{"compound": "Au₇ZnAl₂", "space_group": "I4/mmm, tetragonal", "method": "r²SCAN", "N(E_F) with SOC [per eV per atom]": 0.31}
{"compound": "ZrPdCu2", "space_group": "Cmcm", "method": "r²SCAN", "nearest-neighbour Cu–Cu distance [Å]": 2.44, "closest Zr–Pd contact distance [Å]": 2.66}
{"compound": "Y₃Sc₅", "space_group": "Pmm2, orthorhombic", "method": "r²SCAN", "B_0 [GPa]": 48}
{"compound": "Ac₂PbAt₂", "space_group": "R3̄m, rhombohedral", "method": "r²SCAN+rVV10", "formation energy [eV per atom]": -1.2}
{"compound": "TaNb₂W", "space_group": "P2/m, monoclinic", "method": "r²SCAN", "second-order elastic constant C46 [GPa]": 11.0}
{"compound": "Zr₂CoCuSn₂", "space_group": "P3m1, trigonal", "method": "r²SCAN", "d ln M/d ln V": 8.14, "bulk modulus under hydrostatic loading [GPa]": 114}
{"compound": "β-iron monoboride", "experimental value": "ordered moment = 1.1 μB (for Fe, 4 K, magnetisation)", "method": "r²SCAN", "largest spin magnetic moment in an atom-centered sphere [μ_B]": 2.19, "altermagnetic stabilisation energy, min E_other − min E_AM [meV per magnetic atom]": -101}
{"compound": "TaNb₂Ge", "space_group": "I4̄, tetragonal", "method": "r²SCAN", "plasma frequency ω_p [eV]": 1.42, "rms Fermi velocity ⟨v_F²⟩^(1/2) [×10⁵ m/s]": 1.54, "electrical resistivity times electron MFP [×10⁻¹⁶ Ω m²]": 40.8, "minimum plasma frequency [eV]": 1.14, "maximum plasma energy ħω_p [eV]": 1.55, "resistivity × MFP along the best axis [×10⁻¹⁶ Ω m²]": 35.5}